PET-OMat-S (machine-learned potential) predicts that RuNiSi2 in P4/mmm has a Hill shear modulus of 65.85 GPa, an aggregate Young's modulus Y (VRH) of 178.7 GPa, a C$_{11}$ of 298.6 GPa, a C$_{12}$ of 141.9 GPa, a C$_{13}$ of 173.9 GPa and a C$_{33}$ of 302.2 GPa.
GGA-PBE predicts that hexagonal close-packed Lu has an average volume per atom of 29 Å³/atom. In experiments on it, the volume is 29.69 Å³/atom (diffraction).
GGA-PBEsol gives Na3As-type Li$_{3}$P (biaxial ε$_{∥}$ = +2%, (0001) plane) (remark: without LO-TO splitting) a maximum zone-center phonon frequency (no LO-TO splitting) of 492 1/cm.
AM05 gives Ir$_{3}$Si in Pm$\bar{3}$m, cubic a frequency of the lowest Γ-point optical mode (negative values denote imaginary frequencies) of 74.04 1/cm.